Compound; Symmetry; System; Method; Remark; Result; measured
orthorhombic HNiS₂; Pmn2₁, orthorhombic; -; optB88-vdW; -; mean density of states in a window of roughly ±0.2 eV centred on E_F 0.259 states/eV per atom; -
monoclinic FeV₂TeS₅; Cm, monoclinic; -; SevenNet-0 (machine-learned potential); doubtful: it includes the strain energy of another functional's geometry; formation energy from the elements -0.46 eV/atom; -
CoNi2Pd2Cu3; P4mm; -; GGA-PBEsol; -; theoretical electronic band gap 0.00 eV; -
cubic Li₂BeSn; F4̄3m, cubic; -; sX-LDA; -; mean density of states in a window of roughly ±0.2 eV centred on E_F 0.026 states/eV per atom; -
orthorhombic Sc₂MnCuSi₄; Amm2, orthorhombic; -; GGA-PBEsol; -; atomic volume 14.2 Å3/atom; -
monoclinic SnPt₄S₁₀; C2/m, monoclinic; -; rev-vdW-DF2; -; effective mass of electrons 0.41 m0; -
trigonal Cu₂SnBi; P3m1, trigonal; -; PET-OMat-S (machine-learned potential); -; "speed of sound (shear waves, polycrystal) 1.614 km s⁻¹; Debye temperature from elastic constants 196.9 K"; -
BaVO3; Pm-3m; -; PBEsol+DMFT; -; "largest lasting magnetic moment of any d shell in the paramagnetic regime 0.453 μ_B; largest unscreened (instantaneous) d-shell local moment 1.597 μ_B; m*/m_band 1.685"; -
hexagonal Al₄InGaN₂; P6̄m2, hexagonal; -; GGA-PBEsol; -; atomic volume 13.5 Å3/atom; -
hexagonal CaPt₃Si₂; P6/mmm, hexagonal; at the lattice parameters of CaNi₃Si₂; LDA; -; theoretical electronic band gap 0.00 eV; -
tetragonal AlB₄N₅; I4̄, tetragonal; -; GFN1-xTB (tight binding); -; "G_Hill 217.5 GPa; Young's modulus (Voigt–Reuss–Hill average) 524.9 GPa; single-crystal elastic constant C11 555.4 GPa; single-crystal elastic constant C12 147.1 GPa; single-crystal elastic constant C13 186.5 GPa"; -
trigonal NbZr₂SiC₄; P3m1, trigonal; at the lattice parameters of NbTi₂SiC₄; r²SCAN; -; "mean nearest-neighbour (NN) spacing 1.963 Å; ⟨d_NN⟩ (Zr site, 4-fold coordination) 2.084 Å"; -
CdHfO3; R-3; -; G0W0+BSE; -; refractive index at λ = 589 nm from the Bethe–Salpeter equation 2.127; -
tetragonal TaMoCo₅Pt; P4/mmm, tetragonal; at the lattice parameters of TaMoCo₅Ni; LDA; -; "mean density of states in a window of roughly ±0.2 eV centred on E_F 0.882 states/eV per atom; largest single-site spin moment (m_max) 0.000 μ_B"; -
antiperovskite Cu₄N; Pm3̄m, cubic; -; LDA; without LO-TO splitting; highest Γ-point phonon frequency 667 1/cm; -
orthorhombic Ti₃Co₂NiSi₃; Amm2, orthorhombic; -; MACE-MPA-0 (machine-learned potential); -; bulk modulus 184 GPa; -
rhombohedral Pt₃PdSe₈; R3̄m, rhombohedral; -; rev-vdW-DF2; -; mean density of states in a window of roughly ±0.4 eV centred on E_F 0.215 states/eV per atom; -
trigonal Fe₃RhPt₂; P3m1, trigonal; -; r²SCAN; -; "mass per unit volume 13.26 g cm⁻³; mean nearest-neighbour (NN) spacing 2.603 Å; cell length a 2.696 Å; unit cell dimension c 13.15 Å; ⟨d_NN⟩ (Fe site, 12-fold coordination) 2.643 Å"; -
Sn3Si; Pmma; -; GFN1-xTB (tight binding); -; atomic volume 30.6 Å3/atom; -
BaAg2Ge2; I4/mmm; +0.8% uniaxial strain along [100]; GGA-PBEsol; -; theoretical electronic band gap 0.00 eV; -
triclinic C₁₄H₁₈Br₂At₂N₂; P1̄, triclinic; at 3 GPa; HSE; doubtful: the cell isn't fully relaxed; "theoretical direct gap E_g,dir 3.320 eV; harmonic average of the effective mass of holes over crystal directions 1.530 m0"; -
tetragonal Pt₅Pd; P4/mmm, tetragonal; -; BLYP; -; formation energy from the elements -0.01 eV/atom; -
tetragonal Au₅FCl₄; I4/mmm, tetragonal; -; SevenNet-l3i5+D3(BJ) (machine-learned potential); -; minimum optical phonon frequency ω_min at the Γ point (imaginary modes negative) -74.54 1/cm; -
LaB2C; R-3m; -; LDA; -; "single-crystal elastic constant C33 257.1 GPa; single-crystal elastic constant C44 83.22 GPa; isotropic Poisson ratio (VRH) 0.221; longitudinal sound speed in the polycrystalline material 7.149 km s⁻¹; speed of sound (shear waves, polycrystal) 4.280 km s⁻¹; Debye temperature from elastic constants 610.4 K"; -
cubic CoCuAs; F4̄3m, cubic; -; optPBE-vdW; -; "single-crystal elastic constant C44 38.68 GPa; isotropic Poisson ratio (VRH) 0.406; longitudinal sound speed in the polycrystalline material 4.620 km s⁻¹; speed of sound (shear waves, polycrystal) 1.839 km s⁻¹; Debye temperature from elastic constants 254.6 K"; -
rhombohedral ScFe₆Ge₄; R3̄m, rhombohedral; parallel spins; r²SCAN; -; net magnetic moment μ 1.44 Bohr magnetons per atom; -
tetragonal CaScSb₂; I4/mmm, tetragonal; +3.6% equibiaxial strain in (001), other strain components zero; rev-vdW-DF2; -; mean density of states in a window of roughly ±0.2 eV centred on E_F 0.720 states/eV per atom; -
monoclinic SnPt₂STe₄Se; Cm, monoclinic; [001], [010] shear strain component = +3%; revTPSS; -; mean density of states in a window of roughly ±0.2 eV centred on E_F 0.195 states/eV per atom; -
W4V3; R-3m; -; GGA-PBEsol; -; "single-crystal elastic constant C33 381.3 GPa; single-crystal elastic constant C44 107.5 GPa; isotropic Poisson ratio (VRH) 0.342; longitudinal sound speed in the polycrystalline material 5.227 km s⁻¹; speed of sound (shear waves, polycrystal) 2.559 km s⁻¹; Debye temperature from elastic constants 350.8 K"; -
monoclinic Sc₃GaAl₄N₈; Cm, monoclinic; -; r²SCAN; doubtful; harmonic average of the effective mass of holes over crystal directions 3.832 m0; -
tetragonal AgGaTe₂; I4/mcm, tetragonal; -; PET-MAD-S 1.6 (machine-learned potential); -; atomic volume 26.5 Å3/atom; AgGaTe2 (I-42d): volume 29.51 Å³/atom (diffraction)
Pd3Ag2Sb; Cmmm; -; GGA-PBEsol; doubtful: it relaxed to a cell whose proportions differ from the given one's by over 8%; formation energy from the elements -0.23 eV/atom; -